Task: estimate the HSE06+D3 result for bowieite (Rh₂S₃).
Answer: lattice parameter a 8.347 angstrom, length of lattice vector b 5.910 angstrom and c 6.070 angstrom
As measured, it has a = 8.462, b = 5.985, c = 6.138 Å (diffraction, on the paper's own axes).

Q: What does HSEsol give for B33 ZrPd?
A: The lattice parameter a is 3.296 angstrom, the length of lattice vector b is 10.365 angstrom and the c is 4.315 angstrom.

Q: What does DFT (PBE) give for cubic SrGeO₃?
A: The lattice parameter a is 3.854 angstrom.

Q: What does BLYP give for CuP₂ (No. 14)?
A: The lattice parameter a is 5.721 angstrom, the length of lattice vector b is 5.042 angstrom, the c is 8.027 angstrom and the lattice parameter β is 108.76 degrees.
Experiment gives it a = 5.8, b = 4.806, c = 7.526 Å (X-ray diffraction, on the paper's own axes).